Formula  Space group  Functional  Photon energy of Mn(II) emission [eV]
ordered Mg0.8Cd0.2S  I-4m2  a hybrid's calculation of manganese's light (HSE06 ΔSCF on r²SCAN+U's structure, scaled to measurement)  2.221
petedunnite (CaZnSi2O6)  C2/c  a hybrid's calculation of manganese's light (HSE06 ΔSCF on r²SCAN+U's structure, scaled to measurement)  1.842
Ca3Sn2O7  Cmc21  a hybrid's calculation of manganese's light (HSE06 ΔSCF on r²SCAN+U's structure, scaled to measurement)  2.111
CdGa2Cl8  Pc  a hybrid's calculation of manganese's light (HSE06 ΔSCF on r²SCAN+U's structure, scaled to measurement)  2.008
Ca2ZrO4  Pbam  a hybrid's calculation of manganese's light (HSE06 ΔSCF on r²SCAN+U's structure, scaled to measurement)  1.582
TlCaCl3  Cmcm  a hybrid's calculation of manganese's light (HSE06 ΔSCF on r²SCAN+U's structure, scaled to measurement)  2.105
Mg2ZnSe2S  Cmc21  a hybrid's calculation of manganese's light (HSE06 ΔSCF on r²SCAN+U's structure, scaled to measurement)  2.186
Ca2InCl5  Cmcm  a hybrid's calculation of manganese's light (HSE06 ΔSCF on r²SCAN+U's structure, scaled to measurement)  1.946
K3Ca2TaO6  C2/m  a hybrid's calculation of manganese's light (HSE06 ΔSCF on r²SCAN+U's structure, scaled to measurement)  1.93
TlMgF3  P63/mmc  a hybrid's calculation of manganese's light (HSE06 ΔSCF on r²SCAN+U's structure, scaled to measurement)  2.23
CaAlTaO5  C2/c  a hybrid's calculation of manganese's light (HSE06 ΔSCF on r²SCAN+U's structure, scaled to measurement)  2.078
CaNb2O6  Pbcn  a hybrid's calculation of manganese's light (HSE06 ΔSCF on r²SCAN+U's structure, scaled to measurement)  1.98